Calculated properties

According to r2SCAN+rVV10, MnO2Rb (Cmcm, no. 63) has an energy change from FM to the most stable non-FM ordering of -78 meV per magnetic atom.
At the PBEsol+U+V level, Ag2F7Ti (P2_1, no. 4) (element: Ag) shows a mean linear-response U of 7.24 eV, a linear-response inter-site V averaged over the ligands of 1.18 eV and a d character of the VBM (PBEsol+U+V) of 84 %.
At the r²SCAN level, CuF4Pb (I4/mcm, no. 140) shows an average volume per atom of 14.7 Å³/atom.
At the r²SCAN level, B4Co4LuSc (P4/mmm, no. 123) shows a mass per unit volume of 7.83 g/cm³, a formation energy ΔEcp relative to the most competing phases of -1 meV/atom, an E_coh per atom of 5.75 eV per atom and a DOS at the Fermi level of 0.34 per eV per atom.
According to a fit to the RPA's screening (on r2SCAN's bands), Br3CdIn (Cmcm, no. 63) has an inverse screening length of 1.19 Å⁻¹.
At the r2SCAN+rVV10 level, GdAc2O4Cl (P4/mmm) shows a mass per unit volume of 7.65 g/cm³, a formation energy ΔEcp relative to the most competing phases of 140 meV/atom and an E_coh per atom of 6.61 eV per atom.
According to r²SCAN, AlCoZr (Cmcm, no. 63) has a mass per unit volume of 6.30 g/cm³, a formation energy ΔEcp relative to the most competing phases of 86 meV/atom and an E_coh per atom of 5.11 eV per atom.
According to PBE, V5CP3 (P63/mcm) has a net magnetization of 0.00 μB/atom.
At the r²SCAN level, CaN4Si2Sr (C2, no. 5) shows a net magnetization of 0.00 μB/atom.
According to r2SCAN+rVV10, Cs2Hg3S4 (Ibam, no. 72) has an average volume per atom of 29.0 Å³/atom. Measurements on it find a volume of 29.19 Å³/atom (293 K, diffraction).
According to PBE, B4ErIr4 (P2/c, no. 13) has an average volume per atom of 12.8 Å³/atom.
At the r²SCAN level, Cu2ZnO4 (Fd-3m) (no spin) shows a mass per unit volume of 6.00 g/cm³, an E_coh per atom of 3.73 eV per atom and a DOS at the Fermi level of 1.231 per eV per atom.
According to r2SCAN+U, La2NiCoO6 (R-3) has a mass per unit volume of 7.12 g/cm³ and a formation energy ΔEcp relative to the most competing phases of -12 meV/atom.
At the r2SCAN+D4 level, Bi3LiO6 (R-3, no. 148) shows an average volume per atom of 13.8 Å³/atom.
At the r²SCAN level, AcO3Ti (Pm-3m, no. 221) shows an average volume per atom of 12.8 Å³/atom.
At the PBE level, DyNi4B4 (R-3m) (remark: 4f moments left out) shows a net magnetization of 0.00 μB/atom.
According to r2SCAN+rVV10, CI5Y4 (C2/m, no. 12) has a mass per unit volume of 5.48 g/cm³, a formation energy ΔEcp relative to the most competing phases of -15 meV/atom, an E_coh per atom of 4.56 eV per atom and a DOS at the Fermi level of 0.44 per eV per atom.
At the HSE06 level, CaGeLi2 (P6_3mc, no. 186) shows a net magnetization of 0.00 μB/atom.
At the r²SCAN level, Cl6Cs2InSb (R-3, no. 148) shows a mass per unit volume of 3.40 g/cm³, a formation energy ΔEcp relative to the most competing phases of 128 meV/atom and an E_coh per atom of 2.97 eV per atom.
According to r2SCAN+rVV10, elpasolite Cs2NaLaBr6 (Fm-3m) has a mass per unit volume of 4.00 g/cm³, a formation energy ΔEcp relative to the most competing phases of 24 meV/atom and an E_coh per atom of 3.69 eV per atom. Experiment gives Cs2NaLaBr6 (elpasolite) a density of 3.93 g/cm³ (single crystal, Ce-doped).
According to r²SCAN, LiFeCoGe (F-43m) has an average volume per atom of 11.6 Å³/atom.
At the HSE06 level, Ir2Se2Te2Zn (I4_1md, no. 109) shows a calculated smallest direct band-gap energy Eg,dir of 1.50 eV.
According to PBE, ISTb (Pca2_1, no. 29) (remark: 4f levels left out) has a calculated bandgap of 1.95 eV.
According to PBE, Ca2Os9B6 (P6/mmm) has a net magnetization of 0.00 μB/atom.